Calculated properties

hexagonal Lu2Ni17 in No. 194; r2SCAN meta-GGA; volume 12.0 Å3/atom
monoclinic Na3CePr2S6 in No. 12; r2SCAN+rVV10; volume 24.5 Å3/atom
rhombohedral AgRhSe2 in No. 166; r2SCAN meta-GGA; volume 22.3 Å3/atom
monoclinic La4SnAs2Te in No. 10; r2SCAN+rVV10; volume 31.9 Å3/atom
hexagonal Nb7Fe6B8 in No. 175; r2SCAN meta-GGA; volume 10.9 Å3/atom
hexagonal ZrMn6Sn6 in No. 191; r2SCAN meta-GGA; volume 18.8 Å3/atom
YRuGeH in P4/nmm; r2SCAN meta-GGA; volume 15.2 Å3/atom
orthorhombic Pd5In2Al in No. 55; r2SCAN meta-GGA; volume 15.9 Å3/atom
Co2PtSb6 in P-31m; r2SCAN meta-GGA; volume 21.7 Å3/atom
trigonal PdTiTeO6 in No. 163; r2SCAN meta-GGA; volume 11.8 Å3/atom
rhombohedral Zn2GaCr3Te8 in No. 166; r2SCAN+rVV10; volume 26.4 Å3/atom
tetragonal ScTi2Al5 in No. 139; r2SCAN meta-GGA; volume 16.6 Å3/atom
tetragonal Ca2Pt4InSn3 in No. 115; r2SCAN meta-GGA; volume 22.2 Å3/atom
rhombohedral Na2LiPuI6 in No. 146; r2SCAN+rVV10; volume 36.8 Å3/atom
CsRb2TlCl6 in R-3; r2SCAN+rVV10; volume 35.5 Å3/atom
trigonal MgCu8Sn3 in No. 156; r2SCAN meta-GGA; volume 14.8 Å3/atom
tetragonal CaAuGaAl2 in No. 107; r2SCAN meta-GGA; volume 19.7 Å3/atom
RhPt3Cu2 in P4/mmm; r2SCAN meta-GGA; volume 13.9 Å3/atom
orthorhombic CuTi6N4 in No. 63; r2SCAN meta-GGA; volume 11.1 Å3/atom
monoclinic AmTa2O7 in No. 12; r2SCAN meta-GGA; volume 12.1 Å3/atom
tetragonal CaZnGa3 in No. 119; r2SCAN meta-GGA; volume 19.1 Å3/atom
monoclinic La6BiSb2As3 in No. 12; r2SCAN+rVV10; volume 32.3 Å3/atom
tetragonal Ru5Rh4 in No. 139; r2SCAN meta-GGA; volume 13.6 Å3/atom
NaCaAlF6·H2O in C2/c; r2SCAN meta-GGA; volume 10.2 Å3/atom; vs observed: NaCaAlH2OF6 (P21/c): volume = 10.29 Å³/atom (diffraction)